First-principles data

## Au1 F6 K2 Mn1 in Fm-3m, cubic
LAK results
remark: doubtful: it includes the strain energy of another functional's geometry
formation energy: -2.60 eV atom⁻¹

## Fe1 Ni2 O3 in P-3m1, trigonal, +1.6% (10-10) biaxial strain
vdW-DF-C09 results
remark: not the ground state
total magnetic moment per atom: 1.15 Bohr magnetons per atom

## Al1 Cl4 Cu1 in P2/m, monoclinic, +2.4% uniaxial strain parallel to [100]
PBE+D4 results
mean atomic volume: 21.2 Å^3/atom
experimental value: unstrained Al1 Cl4 Cu1 (Pna21): volume 25.06 Å³/atom (293 K, diffraction)

## N2 Si1 Zn1 in R3m, rhombohedral
PBE+D3 results
computed energy band gap: 0.74 eV